Formula	Space group	Case	Theory	Remark	Result	measured
monoclinic Ge7Sn	No. 8	-	HSE06 hybrid DFT	-	electronic DOS in a window of about ±0.2 eV centered on the Fermi energy 0.005 states/eV per atom	-
tetragonal Ni2Cu2Al	No. 139	biaxial ε_∥ = +2%, (001) plane	EAM (force field)	-	average volume per atom 12.8 Å³/atom	-
cubic GaSe	No. 225	-	RPA@r2SCAN	-	E_f -0.40 eV/atom	GaSe (P-6m2): formation enthalpy = -159 kJ/mol (298 K)
4H-SiC	P63mc	+0.8% uniaxial strain along [11-20]	ωB97X	-	calculated E_g 8.13 eV	unstrained SiC (4H, P63mc): band gap = 3.26 eV (indirect)
tetragonal Pb2CuZnO4	No. 123	-	GGA-PBEsol	-	average volume per atom 15.6 Å³/atom	-
SnGeSi	P-3m1	-	r2SCAN+SOC	-	average volume per atom 25.6 Å³/atom	-
orthorhombic Li4CuNF2	No. 71	-	HSE06 hybrid DFT	-	D_calc 2.500 g/cm3; mean nearest-neighbor separation 1.890 Å; lattice parameter a 3.533 Å; b 5.020 Å; c lattice constant 10.73 Å; average F-site bond length (6 nearest neighbors) 2.182 Å	-
orthorhombic La3Y3Hg3Mg2Al	No. 44	-	r2SCAN+SOC	-	average volume per atom 27.8 Å³/atom	-
cubic ZnLi3	No. 221	same cell size and shape as ZnAg3	HSE06 hybrid DFT	-	electronic DOS in a window of about ±0.2 eV centered on the Fermi energy 0.358 states/eV per atom; average v_F 8.933 10⁵ m/s	-
TaVCr4Ga2	I4/mmm	-	r2SCAN meta-GGA	doubtful	D_calc 8.546 g/cm3; mean nearest-neighbor separation 2.636 Å; lattice parameter a 5.967 Å; c lattice constant 6.323 Å; average Cr-site bond length (14 nearest neighbors) 2.810 Å	-
MoNi4	I4/m	-	r2SCAN meta-GGA	-	calculated E_g 0.00 eV	band gap = 0 eV (metallic, no gap)
tetragonal Ti3Cu4	No. 139	-	r2SCAN+rVV10	-	electronic DOS in a window of about ±0.2 eV centered on the Fermi energy 0.396 states/eV per atom; spin polarisation of the electronic states near the Fermi level -5.21 %; maximum local spin moment 0.379 μ_B	ordered moment = 0.17 μB (single crystal, for Ti, 5 K, single-crystal neutron diffraction)
hexagonal TiPdAl	No. 189	-	r2SCAN meta-GGA	-	E_f -0.67 eV/atom	-
tetragonal KCd2InSe4	No. 121	biaxial ε_∥ = +1%, (001) plane	r2SCAN meta-GGA	-	lattice parameter a 6.969 Å; c lattice constant 10.07 Å; D_calc 4.719 g/cm3; mean nearest-neighbor separation 2.681 Å; shortest center-to-vertex distance in the In coordination polyhedron 2.577 Å; distance from In to its farthest first-shell neighbor 2.577 Å	-
orthorhombic InTaO4	No. 65	-	HSE06 hybrid DFT	-	calculated E_g 4.13 eV	-
CoBiTe	Pmn21	-	HSEsol	-	average volume per atom 21.2 Å³/atom	-
rhombohedral ZrTi2Se6	No. 148	biaxial ε_∥ = +1.5%, (0001) plane	rVV10	without LO-TO splitting	ω_max(Γ) 253 cm^-1	-
Mo5WCo2	P-4m2	-	PBEsol+DMFT	-	calculated E_g 0.00 eV	-
rhombohedral SrMgPdZn	No. 160	-	MACE-MPA-0 (machine-learned potential)	-	lowest zone-center optical phonon frequency (negative if imaginary) 67.47 cm^-1	-
hexagonal TaS	No. 194	-	BLYP	-	electronic DOS in a window of about ±0.2 eV centered on the Fermi energy 0.660 states/eV per atom; average v_F 5.752 10⁵ m/s	-
orthorhombic Ca2MgSe3	No. 71	-	r2SCAN meta-GGA	-	photon energy at which the absorption coefficient reaches 10 μm⁻¹ 3.891 eV; optical reflectivity at a wavelength of 589 nm 18.34 %; 589 nm refractive index 2.498; imaginary part of the refractive index at 589 nm 0.000; 193 nm refractive index 2.427; imaginary part of the refractive index at 193 nm 1.875	-
monoclinic Sn2O3	No. 14	-	mBEEF	doubtful: it includes the strain energy of another functional's geometry	E_f -1.56 eV/atom	-
monoclinic BiSb3Se4Te2	No. 6	-	HSE06+D3(BJ)	-	calculated minimum direct band gap 0.666 eV; reciprocal of the direction-averaged inverse hole effective mass 0.142 m0	-
orthorhombic TaCo3	No. 69	-	r2SCAN meta-GGA	-	electronic DOS in a window of about ±0.4 eV centered on the Fermi energy 0.866 states/eV per atom; spin polarisation of the electronic states near the Fermi level -65.18 %; maximum local spin moment 1.265 μ_B	-